Simulation summary

crystal	symmetry	experiment	functional	result
monoclinic germanium phosphide	C2/m, no. 12	a = 15.14, b = 3.638, c = 9.19 Å (on the paper's own axes)	r2SCAN-L	a-axis length 16.209 Å; b-axis length 3.636 Å; length of lattice vector c 9.569 Å; angle β between lattice vectors a and c 105.96 degrees
Ba4Ru3O10	Cmce, no. 64	-	vdW-DF2	elastic modulus C33 131 GPa; elastic modulus C44 45.6 GPa; elastic modulus C66 30.9 GPa
InNbO4 (indium niobate)	P2/c, no. 13	volume = 11.96 Å³/atom (diffraction)	vdW-DF3-opt2	volume per atom 12.2 A^3/atom
double perovskite Ba2YbTaO6	-	-	revPBE	ΔEf -2.84 eV atom⁻¹
stibnite Sb2S3	Pnma	-	r2SCAN0	highest phonon frequency as q → 0 including the nonanalytic term 376 cm^-1
OsGe2 (osmium digermanide)	C2/m, no. 12	-	RPBE	volume per atom 16.3 A^3/atom
ZnSnSb2 (zinc tin antimonide)	I-42d, no. 122	-	r2SCAN+D3	volume per atom 31.0 A^3/atom
Na2O (sodium oxide)	Fm-3m, no. 225	formation enthalpy = -99.4 kcal/mol (anti-fluorite, 298 K)	r2SCAN+D4	ΔEf -1.38 eV atom⁻¹
ε-cobalt monosilicide	-	C11 = 354.3 GPa (single crystal, 6.5 K, sound velocities), C12 = 131.3 GPa (single crystal, 300 K)	r2SCAN+rVV10	modulus of elasticity in shear (isotropic) 135 GPa; Young's modulus of a randomly oriented polycrystal 344 GPa; polycrystalline Poisson's ratio ν 0.272; elastic modulus C11 428 GPa; elastic modulus C12 163 GPa; elastic modulus C13 163 GPa
TiOBr (titanium oxybromide)	Pmmn, no. 59	-	optB88-vdW	spin moment at the Ti site 0.00 μ_B
alpha-antimony tetroxide	-	formation enthalpy = -907.5 kJ/mol for Sb2O4, or -1.568 eV/atom (cervantite, 298.15 K)	rev-vdW-DF2	ΔEf -1.45 eV atom⁻¹
carlinite (thallium(I) sulfide)	-	Tl2S (anti-CdI2 type): formation enthalpy = -97 kJ/mol	BLYP	ΔEf -0.46 eV atom⁻¹
Cu3Au-type PtCu3	-	formation enthalpy = -43.19 kJ/mol (powder, direct synthesis calorimetry)	LAK	ΔEf -0.18 eV atom⁻¹
α-Bi2O2(SeO3)	-	-	r2SCAN0	theoretical smallest direct gap 5.35 eV
CeRhIn5	P4/mmm, no. 123	ordered moment = 0.75 μB (for Ce)	SCAN	spin moment at the Ce site 0.94 μ_B
CdSb (cadmium antimonide)	Pbca, no. 61	band gap = 0.46 eV	r2SCAN0	theoretical energy gap 1.29 eV